Computed values

As measured, NbSe2 (hexagonal, P63/mmc) has a density of 6.3 g/cm³ (298 K). DFT-r2SCAN predicts that the niobium selenide NbSe2 (P4_2/mnm) has a calculated density of 5.909 g/cm³, a ⟨dNN⟩ of 2.548 Å, a lattice parameter a of 6.356 Å, a unit-cell edge length c of 3.490 Å and a mean bond length between the Se site and its 3 nearest neighbours of 2.578 Å.
DFT-r2SCAN predicts that the lutetium molybdenum nitride LuMoN3 (Ama2) has a calculated density of 7.376 g/cm³, a ⟨dNN⟩ of 1.930 Å, a lattice parameter a of 3.680 Å, a unit-cell parameter b of 14.47 Å, a unit-cell edge length c of 5.291 Å and a mean bond length between the Lu site and its 6 nearest neighbours of 2.352 Å.
DFT-PBEsol predicts that the lutetium platinum germanide LuPt2Ge2 (I4/mmm) has a calculated density of 13.17 g/cm³, a ⟨dNN⟩ of 2.592 Å, a lattice parameter a of 4.290 Å, a unit-cell edge length c of 9.735 Å and a mean bond length between the Lu site and its 16 nearest neighbours of 3.251 Å.
DFT-r2SCAN predicts that SrCu2SiTe4 (I222) has a calculated density of 5.265 g/cm³, a ⟨dNN⟩ of 2.624 Å, a lattice parameter a of 7.024 Å, a unit-cell parameter b of 7.914 Å, a unit-cell edge length c of 8.547 Å and a mean bond length between the Sr site and its 8 nearest neighbours of 3.520 Å.
DFT-PBEsol gives intermetallic Mn4NiCu5 (P3m1) (remark: not the ground state; doubtful) a calculated density of 9.047 g/cm³, a ⟨dNN⟩ of 2.427 Å, a lattice parameter a of 2.476 Å, a unit-cell edge length c of 20.61 Å and a mean bond length between the Mn site and its 12 nearest neighbours of 2.476 Å.
DFT-PBEsol gives CaS2O5 (C2/c) a calculated density of 2.450 g/cm³, a ⟨dNN⟩ of 1.624 Å, a lattice parameter a of 7.953 Å, a unit-cell parameter b of 11.28 Å, a unit-cell edge length c of 6.530 Å and an interaxial angle β in the conventional cell of 121.5 degrees.
r²SCAN+D3(BJ) predicts that BTe (P-3m1) has a calculated density of 5.461 g/cm³, a ⟨dNN⟩ of 1.988 Å, a lattice parameter a of 3.569 Å, a unit-cell edge length c of 7.632 Å and a mean bond length between the Te site and its 3 nearest neighbours of 2.300 Å.
DFT-r2SCAN predicts that the lithium sodium fluoride LiNa2F4 (Fd-3m) has a calculated density of 2.443 g/cm³, a ⟨dNN⟩ of 1.989 Å, a lattice parameter a of 8.884 Å and a mean bond length between the Na site and its 6 nearest neighbours of 2.241 Å.
DFT-PBEsol gives intermetallic RhFe3 (Pmmn) (remark: doubtful) a calculated density of 10.11 g/cm³, a ⟨dNN⟩ of 2.454 Å, a lattice parameter a of 4.006 Å, a unit-cell parameter b of 4.996 Å, a unit-cell edge length c of 4.437 Å and a mean bond length between the Fe site and its 12 nearest neighbours of 2.502 Å.
DFT-HSE06 predicts that Ag2InSbSe4 (Fmm2) has a calculated density of 5.619 g/cm³ and a ⟨dNN⟩ of 2.616 Å.
DFT-r2SCAN gives BaSbAsO6 (P-31m) a calculated density of 5.393 g/cm³, a ⟨dNN⟩ of 2.011 Å, a lattice parameter a of 5.110 Å, a unit-cell edge length c of 11.71 Å and a mean bond length between the Ba site and its 6 nearest neighbours of 2.693 Å.
DFT-r2SCAN predicts that the lanthanum zirconium oxide LaZrO2 (R-3m) has a calculated density of 7.642 g/cm³, a ⟨dNN⟩ of 2.346 Å, a lattice parameter a of 3.399 Å, a unit-cell edge length c of 17.08 Å and a mean bond length between the O site and its 3 nearest neighbours of 2.254 Å.
Measurements on CrN (fcc, Fm-3m) find a density of 6.14 g/cm³. DFT-r2SCAN predicts that the chromium nitride CrN (P6_3mc) has a calculated density of 6.742 g/cm³, a ⟨dNN⟩ of 1.973 Å, a lattice parameter a of 5.439 Å, a unit-cell edge length c of 5.076 Å and a shortest Cr–X distance (X any atom) of 1.971 Å.
DFT-r2SCAN gives intermetallic YAg2Ga2 (I4/mmm) a calculated density of 7.423 g/cm³, a ⟨dNN⟩ of 2.744 Å, a lattice parameter a of 4.049 Å, a unit-cell edge length c of 12.12 Å and a mean bond length between the Ga site and its 8 nearest neighbours of 2.752 Å.
DFT-r2SCAN predicts that intermetallic Ba4Pt (Pm-3m) (under biaxial strain of +0.75% in the (001) plane) has a calculated density of 4.721 g/cm³, a ⟨dNN⟩ of 3.457 Å, a min. Pt–1NN distance of 3.172 Å, a first-shell Pt bond distance (max.) of 3.212 Å and an out-of-plane strain normal to (001) of -0.489 %.
In the lab, HgTe (F-43m) shows a density of 8.17 g/cm³. DFT-PBEsol gives wurtzite HgTe a calculated density of 7.895 g/cm³, a ⟨dNN⟩ of 2.818 Å, a lattice parameter a of 4.597 Å, a unit-cell edge length c of 7.543 Å and a shortest Hg–X distance (X any atom) of 2.818 Å.
DFT-r2SCAN gives the gold palladium germanide Au4Pd4Ge (I4/mmm) a calculated density of 14.62 g/cm³, a ⟨dNN⟩ of 2.705 Å, a lattice parameter a of 8.275 Å, a unit-cell edge length c of 4.265 Å and a mean bond length between the Pd site and its 12 nearest neighbours of 2.866 Å.
DFT-r2SCAN predicts that La18Ir3CoNi2 (P-1) (at 6 GPa) has a calculated density of 8.181 g/cm³, a ⟨dNN⟩ of 2.705 Å, a min. Ni–1NN distance of 2.698 Å, a first-shell Ni bond distance (max.) of 2.956 Å and a relative volume change of -20.42 %.
DFT-PBEsol gives the molybdenum cobalt germanide Mo2CoGe (F-43m) a calculated density of 9.784 g/cm³, a ⟨dNN⟩ of 2.612 Å, a lattice parameter a of 6.033 Å and a mean bond length between the Mo site and its 8 nearest neighbours of 2.612 Å.
DFT-r2SCAN gives Sn2GeO3 (C2/c) a calculated density of 6.257 g/cm³, a ⟨dNN⟩ of 2.057 Å, a lattice parameter a of 6.932 Å, a unit-cell parameter b of 9.339 Å, a unit-cell edge length c of 5.956 Å and an interaxial angle β in the conventional cell of 99.74 degrees.
DFT-r2SCAN predicts that the barium iron niobium oxide Ba2FeNbO6 (P4/mmm) (input geometry with Cm symmetry) has a calculated density of 6.417 g/cm³, a ⟨dNN⟩ of 2.149 Å, a lattice parameter a of 4.032 Å, a unit-cell edge length c of 8.266 Å and a shortest Fe–X distance (X any atom) of 2.016 Å.
r²SCAN+D3(BJ) predicts that cubic CuZrF6 (Fm-3m) has a calculated density of 3.473 g/cm³, a ⟨dNN⟩ of 1.996 Å, a lattice parameter a of 8.011 Å and a shortest Cu–X distance (X any atom) of 1.994 Å.
DFT-PBEsol gives PdNi3S4 (P-43m) a calculated density of 5.494 g/cm³, a ⟨dNN⟩ of 2.259 Å, a lattice parameter a of 4.989 Å and a mean bond length between the Pd site and its 10 nearest neighbours of 2.448 Å.
DFT-r2SCAN predicts that intermetallic YZnGa2 (P4/nmm) has a calculated density of 6.183 g/cm³, a ⟨dNN⟩ of 2.807 Å, a lattice parameter a of 4.140 Å, a unit-cell edge length c of 9.204 Å and a mean bond length between the Ga site and its 8 nearest neighbours of 2.927 Å.
DFT-PBEsol predicts that Mg2Au2Ga (Immm) has a calculated density of 9.154 g/cm³, a ⟨dNN⟩ of 2.674 Å, a lattice parameter a of 4.264 Å, a unit-cell parameter b of 5.550 Å, a unit-cell edge length c of 7.853 Å and a mean bond length between the Au site and its 10 nearest neighbours of 2.806 Å.
HSE06+D3 predicts that TiSHBr (R3m) has a calculated density of 4.289 g/cm³, a ⟨dNN⟩ of 2.215 Å, a lattice parameter a of 3.308 Å, a unit-cell edge length c of 19.71 Å and a mean bond length between the Br site and its 6 nearest neighbours of 2.631 Å.
DFT-PBEsol gives the rubidium bismuth niobium selenide RbBi2NbSe6 (C2/m) a calculated density of 5.992 g/cm³, a ⟨dNN⟩ of 2.670 Å, a lattice parameter a of 16.11 Å, a unit-cell parameter b of 7.046 Å, a unit-cell edge length c of 11.13 Å and an interaxial angle β in the conventional cell of 110.1 degrees.
Experimentally, Na2Co2TeO6 (C2/m) has a = 5.332, b = 9.208, c = 5.807 Å (295 K, powder X-ray Rietveld refinement, on the paper's own axes). DFT-r2SCAN predicts that Na2Co2TeO6 (C2/m) (remark: doubtful: the cells may differ in a second way, such as a distortion that only some of them made, so their differences needn't come from the stated change) has a calculated density of 5.002 g/cm³, a lattice parameter a of 5.486 Å, a unit-cell parameter b of 8.645 Å and a unit-cell edge length c of 5.720 Å.
DFT-HSE06 predicts that FrCsMnF5 (Pmmm) has a calculated density of 4.566 g/cm³, a ⟨dNN⟩ of 2.227 Å, a lattice parameter a of 4.289 Å, a unit-cell parameter b of 6.458 Å, a unit-cell edge length c of 6.642 Å and a mean bond length between the Cs site and its 10 nearest neighbours of 3.174 Å.
DFT-r2SCAN predicts that CrRh (R-3m) (remark: not the ground state; doubtful) has a calculated density of 10.17 g/cm³, a ⟨dNN⟩ of 2.613 Å, a lattice parameter a of 2.618 Å, a unit-cell edge length c of 12.79 Å and a shortest Rh–X distance (X any atom) of 2.613 Å.
DFT-r2SCAN gives intermetallic Y2Pt4ZnIn3 (P-4m2) a calculated density of 11.00 g/cm³, a ⟨dNN⟩ of 2.749 Å, a lattice parameter a of 4.081 Å, a unit-cell edge length c of 12.39 Å and a mean distance between the In site and its first-shell neighbors of 2.731 Å.
DFT-PBEsol gives the iron iridium silicide FeIr4Si2 (R-3m) a calculated density of 15.19 g/cm³, a ⟨dNN⟩ of 2.446 Å, a lattice parameter a of 4.065 Å and a mean distance between the Ir site and its first-shell neighbors of 2.631 Å.